Task: estimate the PBEsol+U result for BaSr2CoSi2O8 (space group P-3m1).
Answer: atomic volume 13.0 Å³/atom

Task: estimate the PET-OMAD-S (machine-learned potential) result for ordered Mg0.5Zn0.5S0.5Se0.5 (space group P-4m2) ((001) plane strained biaxially by +1%).
Answer: atomic volume 22.6 Å³/atom

Q: What does PET-OMat-S (machine-learned potential) give for Mn3Co4Sn (space group I4/mmm)?
A: The atomic volume is 12.4 Å³/atom.

Task: estimate the optB88-vdW result for ZnZrO3 (space group Pnma).
Answer: atomic volume 11.7 Å³/atom

Task: estimate the DFT-PBEsol result for TlCu3S2 (space group C2/m).
Answer: atomic volume 17.2 Å³/atom

Task: estimate the r²SCAN-L result for BaPbCl4 (space group P4/mmm).
Answer: atomic volume 30.3 Å³/atom

Task: estimate the DFT-HSE06 result for ZnInAlSe2S2 (space group C2).
Answer: atomic volume 24.6 Å³/atom

As measured, unstrained CoSi2 (Fm-3m) has a volume of 12.87 Å³/atom (diffraction).
Q: What does rVV10 give for CaF2-type CoSi2 (-1% [111] uniaxial strain)?
A: The atomic volume is 13.0 Å³/atom.

Q: What does SOGGA11 give for BaTi2P2 (space group I4/mmm)?
A: The atomic volume is 23.2 Å³/atom.

Task: estimate the MS-PBEl result for HfNbSnC (space group P-3m1).
Answer: atomic volume 16.4 Å³/atom

Task: estimate the SG4 result for RuNiCuAl3 (space group Amm2).
Answer: atomic volume 13.0 Å³/atom

Task: estimate the DFT-PBEsol result for V3Cu2 (space group I4/mmm) (pressurized to 9 GPa).
Answer: atomic volume 11.8 Å³/atom

Q: What does DFT-r2SCAN give for Nb3V2Cr (space group Cmmm) ((001) plane strained biaxially by +3.6%)?
A: The atomic volume is 15.9 Å³/atom.

Q: What does DFT-PBEsol give for Mn2AgAl3 (space group P4/mmm)?
A: The atomic volume is 13.7 Å³/atom.

Q: What does DFT-r2SCAN give for MnLi5 (space group Cmmm) (remark: not the ground state)?
A: The atomic volume is 19.1 Å³/atom.

Task: estimate the vdW-DF3-opt1 result for ReMoS3Te (space group P3m1) (at 6 GPa).
Answer: atomic volume 17.5 Å³/atom

Task: estimate the DFT-r2SCAN result for ordered LaSb0.5As0.5 (space group R-3m).
Answer: atomic volume 32.4 Å³/atom

Task: estimate the DFT-PBEsol result for K2NaVO8 (space group I-42m).
Answer: atomic volume 13.2 Å³/atom

Q: What does DFT-r2SCAN give for Na2LaO6I (space group R-3) ((11-20) plane strained biaxially by +2%)?
A: The atomic volume is 14.2 Å³/atom.

Measurements on HfGeO4 (I41/a) find a volume of 10.34 Å³/atom (diffraction).
Q: What does DFT-r2SCAN give for HfGeO4 (space group I41/amd)?
A: The atomic volume is 11.5 Å³/atom.

Task: estimate the DFT (LDA) result for BaZnGa2Mg (space group I-4m2).
Answer: atomic volume 22.2 Å³/atom

Q: What does r²SCAN+D4 give for CdInGaSe2Te2 (space group C2) (pressurized to 4 GPa)?
A: The atomic volume is 28.0 Å³/atom.

Task: estimate the DFT-PBEsol result for Cu2ZrSe3 (space group C2/m).
Answer: atomic volume 20.3 Å³/atom

Q: What does DFT-r2SCAN give for SrAg4P2 (space group R-3m)?
A: The atomic volume is 19.9 Å³/atom.